DFT results

SbAgSn2Al2 in P-6m2 | PET-OMat-S (machine-learned potential) | elastic stiffness c44: 12.73 GPa | isotropic Poisson ratio (VRH): 0.439 | polycrystalline longitudinal sound velocity: 3.155 km/s | transverse acoustic velocity v_T in polycrystalline form: 1.040 km/s | Debye characteristic temperature from elastic data: 123.7 K
hexagonal delafossite CuO2Sc | HSEsol | calculated minimum direct energy gap: 3.805 eV; vs experiment: CuO2Sc (3-layer polytype, R-3m): optical gap = 3.88 eV (powder, UV-vis absorption spectra)
cubic Cd3S4Zn in P-43m, at 3 GPa | DFT-LDA | volume per atom: 22 Å³/atom
monoclinic Br3Cl3Cs2Ge2 in Cm, under +2.25% shear between [001] and [010] | revPBE (remark: doubtful: the gap is so narrow that the bands may be inverted) | hole effective mass (harmonic mean over directions): 0.029 m0
orthorhombic Fe2Ni in Fmmm | GGA-PBE | net magnetic moment μ: 1.9 μ_B/atom
orthorhombic In3Pd5 in Pbam, (010)-plane biaxial strain: -1% | PET-OMat-S (machine-learned potential) | volume per atom: 17 Å³/atom; vs experiment: unstrained In3Pd5 (Pbam): volume = 16.35 Å³/atom (diffraction)
tetragonal Ge2Si in I4/mmm | GGA-PBEsol | Fermi velocity averaged over the Fermi surface: 11.79 10⁵ m/s | structural energy difference relative to the Cmcm form: 329.9 meV atom⁻¹
HgBe2STe2 in P3m1 | PET-OMat-S (machine-learned potential) (remark: without LO-TO splitting) | maximum zone-center phonon frequency (no LO-TO splitting): 573 cm⁻¹
tetragonal Cs2LaO8Ta2 in P4/mmm, +1.6% [100] uniaxial strain | GGA-PBE | volume per atom: 18 Å³/atom
Ti4Nb3Al9 in P4/mmm, -2% biaxial strain in the (001) plane | PET-OMAD-S (machine-learned potential) | E_strained − E_unstrained: 6.989 meV atom⁻¹ | average in-plane stress (tensile positive): -3.584 GPa
trigonal Cu7MgS6Se2 in P3m1 | PET-MAD-S 1.6 (machine-learned potential) | volume per atom: 19 Å³/atom
monoclinic Al2InN6Sc3 in C2 | r²SCAN | conduction-band effective mass: 0.49 m0
trigonal Ga3InSSe3 in P3m1, (0001)-plane biaxial strain: -1.6% | HSE06@PBE | calculated minimum direct energy gap: 1.798 eV
trigonal MoSSe3V in P3m1, (0001)-plane biaxial strain: +2% | GGA-PBE | net magnetic moment μ: 0.1 μ_B/atom
zinc-blende ZnS in F-43m, +1.6% biaxial strain in the (001) plane | GGA-PBEsol | conduction-band effective mass: 0.17 m0; vs experiment: unstrained ZnS (cubic, F-43m): electron mass = 0.34 m_e
orthorhombic NbSi4TaZr2 in Pmmm | DFT-LDA (remark: doubtful: it includes the strain energy of another functional's geometry) | enthalpy of formation: -0.5 eV/atom